Calculated properties

HfZr₂S₂Se₄ (P3m1) | hybrid DFT (HSE06) | theoretical smallest direct gap: 1.732 eV | median energy of the optical transitions: 4.496 eV
Ag5Al2 (I4/mmm), at 2.5 GPa | DFT (r2SCAN) | density: 8.711 g/cm³ | mean distance to the nearest neighbour: 2.716 Å | shortest distance from Al to its first shell of neighbours: 2.692 Å | longest distance from Al to its first shell of neighbours: 2.704 Å | change in volume: -2.225 %
Fr2TeCl6 (Fm-3m), +2.4% biaxial strain in the (110) plane | DFT (r2SCAN) | onset of strong absorption (10 per μm): 3.214 eV | reflectance at 589 nm: 12.50 % | refractive index at 589 nm: 2.094 | extinction coefficient at 589 nm: 0.000 | refractive index at 193 nm: 0.380 | extinction coefficient at 193 nm: 0.092
Mg7Li (P-6m2) | DFT (r2SCAN) | density: 1.672 g/cm³ | mean distance to the nearest neighbour: 3.113 Å | lattice constant a: 6.343 Å | lattice constant c: 5.048 Å | mean distance from the Li site to its 12 nearest neighbours: 3.138 Å
Sr₂CdO₃ (C2/m) | DFT (PBEsol) | electron effective mass: 0.29 m_e
Rh₅Ta₄P₅ (I-4), at 4 gigapascals | hybrid DFT (HSE06) | lattice constant a: 9.004 Å | lattice constant c: 5.784 Å | density: 9.867 g/cm³ | mean distance to the nearest neighbour: 2.448 Å | mean distance from the Rh site to its first shell of neighbours: 2.472 Å
WCrO₃ (R-3c) | DFT (r2SCAN) | volume: 11 Å³/atom
Sn₄Pt (Ccce), shear strain of +2.25% between the [010] and [001] directions | DFT (r2SCAN) | density of states within about 0.2 eV of the Fermi level: 0.282 states/eV per atom | energy relative to the unstrained cell: 1.066 meV/atom | shear stress: 0.561 GPa
CoPt4Fe3 (I4/mmm) | hybrid DFT (HSE06) (remark: not the ground state; doubtful: it includes the strain energy of another functional's geometry) | formation energy: -0.5 eV/atom
LuNa₃Cl₆ (R-3) | PET-OMAD-S+D3(BJ) (machine-learned potential) | bulk modulus: 25 GPa
PbSrGe₂O₆ (Fm-3m) | SCAN0 | theoretical smallest direct gap: 2.988 eV
AlIn₃P₃As (P3m1), -2.25% (0001) biaxial strain | DFT (PBEsol) | theoretical band gap: 0.5 eV
cubic VCaO₃ | DFT (r2SCAN) | magnetic moment: 0.2 μB/atom
SnHfMoS6 (P3m1) | r2SCAN+rVV10 | volume: 21 Å³/atom
SiS₂ (C222₁) | hybrid DFT (HSE06) | theoretical smallest direct gap: 3.772 eV
Hf₂PbSrO₆ (Pmma), ordered Pmma structure with 67% unlike-atom pairs | DFT (r2SCAN) | volume: 14 Å³/atom
ScVFe2C (P4/mmm) | DFT (PBEsol) | shear modulus (Hill average): 73.42 GPa | Young's modulus (Hill average): 198.0 GPa | elastic constant C11: 366.9 GPa | elastic constant C12: 158.4 GPa | elastic constant C13: 113.3 GPa | elastic constant C33: 460.1 GPa
GaAgS₂ (P3m1) | WC | volume: 19 Å³/atom [measured: GaAgS2 (I-42d): volume 21.30 Å³/atom (diffraction)]
ordered BeS₀.₅Te₀.₅ (I-42d) | MACE-MPA-0 (machine-learned potential) | shear modulus (Hill average): 46.17 GPa | Young's modulus (Hill average): 113.3 GPa | elastic constant C11: 120.3 GPa | elastic constant C12: 51.00 GPa | elastic constant C13: 42.39 GPa | elastic constant C33: 111.1 GPa
Ni₉Ir₂Cr (P4/mmm), keeping the CrFe₂Ni₉ lattice | DFT (r2SCAN) | magnetic moment: 0.9 μB/atom
AgTi₂ (I4/mmm), uniaxial ε_[100] = +1.5%, ε_⊥ = 0 | SevenNet-l3i5 (machine-learned potential) | energy relative to the unstrained cell: 1.710 meV/atom | uniaxial stress, positive in tension: 2.078 GPa
CaIrRhO6 (P-31m), on the lattice of SrIrRhO6 | DFT (PBEsol) | theoretical band gap: 0.0 eV
Ir₂TaMg (P4/mmm) | optPBE-vdW | volume: 16 Å³/atom
Sn₂Cr₅V (P-4m2) | DFT (r2SCAN) | theoretical band gap: 0.0 eV